Simulation summary

Q: What does SevenNet-l3i5 (machine-learned potential) give for BaGe3 (space group #194)?
A: The heat of formation is -0.38 eV atom⁻¹.

Task: estimate the PET-OMAD-S (machine-learned potential) result for the (100) surface of Ga2InPAs2 (space group #44) (d_slab = 6.1 Å).
Answer: surface energy σ 0.69 J/m²

Task: estimate the PET-OMat-S+D3(BJ) (machine-learned potential) result for the (010) surface of InAl2AsSb2 (space group Cm) (4.4 Å film).
Answer: surface energy σ 0.61 J/m²

Q: What does PBEsol give for the (001) surface of β-SnF2 (space group P212121) (12.3 Å film)?
A: The ionization potential is 5.70 eV.

Task: estimate the PBEsol result for a (001) film of Nb3Au2 (about 8 Å thick).
Answer: electronic density of states near the Fermi level (within about 0.2 eV) 1.096 states/eV per atom

Q: What does PBE give for tetragonal PdBi2?
A: The electronic density of states near the Fermi level (within about 0.2 eV) is 0.422 states/eV per atom and the average Fermi velocity is 8.505 10⁵ m/s.

Q: What does PBE+D4 give for the (100) surface of CuNaSe (space group #129) (d_slab = 4.0 Å)?
A: The ionization potential is 2.74 eV.

Task: estimate the PBE result for the (110) surface of Heusler SnNi2Mg (d_slab = 4.4 Å).
Answer: surface energy σ 0.94 J/m²

Q: What does PBE+D3(BJ) give for a sheet of WMoSe4 (space group Pmmn) (3 layers)?
A: The calculated minimum direct band gap is 1.215 eV.
Experimentally, bulk WMoSe4 (alloy, P63/mmc) has a smallest direct gap of 1.6 eV (80 K, reflectance).

Q: What does r²SCAN give for AuYGe (space group #36)?
A: The lattice parameter a is 4.421 Å, the lattice parameter b is 7.658 Å and the unit-cell edge length c is 7.418 Å.

Q: What does PBEsol+D3(BJ) give for a neutral vacancy on the Bi sublattice (site 1 of 2) in a sheet of InBi2SbTe6 (supercell size: 20 atoms, reference: pure elements) (remark: doubtful: it includes the strain energy of another functional's geometry)?
A: The ΔE_f is 2.30 eV.

Q: What does MS2 give for InAlI6O18 (space group #143) (remark: doubtful: it includes the strain energy of another functional's geometry)?
A: The heat of formation is -0.87 eV atom⁻¹.

Task: estimate the PBE result for the (10-10) surface of IrMn3 (space group #194) (d_slab = 13.4 Å) (remark: doubtful).
Answer: surface energy σ 2.73 J/m²

Task: estimate the PET-OMAD-S (machine-learned potential) result for a neutral vacancy on the Mo sublattice in AlMoB MAB phase (supercell size: 30 atoms, reference: pure elements).
Answer: ΔE_f 2.50 eV

Q: What does r²SCAN give for Sn substituting for Ti in TiMoS2Te2 (space group P3m1) (1 in 4)?
A: The electronic density of states near the Fermi level (within about 0.4 eV) is 0.348 states/eV per atom.

Task: estimate the PBEsol result for a neutral interstitial C atom in Zn2HfGe (space group #123) (32 atoms per supercell).
Answer: largest displacement of a host atom 0.095 Å

Q: What does r²SCAN give for the (100) surface of Pd2SrAs2 (space group #139) (d_slab = 8.7 Å)?
A: The electronic density of states near the Fermi level (within about 0.2 eV) is 0.373 states/eV per atom.

Task: estimate the r2SCAN+D3(BJ) result for the (11-20) surface of In2AlP2As (space group P3m1) (8.3 Å film).
Answer: ionization potential 5.57 eV

Q: What does r2SCAN+rVV10 give for the (100) surface of titanium monosilicide (space group #65) (d_slab = 5.4 Å) (remark: doubtful: it includes the strain energy of another functional's geometry)?
A: The surface energy σ is 1.90 J/m².

Q: What does r2SCAN+D3(BJ)-ATM give for a sheet of NbSnS4 (space group P2/m) (1 layer)?
A: The heat of formation is -0.79 eV atom⁻¹.

Q: What does MACE-MPA-0 (machine-learned potential) give for a neutral vacancy on the P sublattice in CuZrSiP (space group #129) (supercell size: 32 atoms, reference: pure elements)?
A: The ΔE_f is 2.50 eV.

Task: estimate the optB88-vdW result for the (100) surface of SnMg2SiN4 (space group #82) (d_slab = 4.7 Å).
Answer: electron affinity χ 3.58 eV

Task: estimate the PBEsol result for Ge2STe (space group Cm).
Answer: calculated minimum direct band gap 0.395 eV

Q: What does PBE give for the (010) surface of Mo4Ta (space group #69) (d_slab = 4.5 Å)?
A: The average distance from each atom to its closest neighbor is 2.573 Å, the slab thickness d between the centres of the outermost atoms is 2.396 Å and the shortest nearest-neighbor distance is 2.503 Å.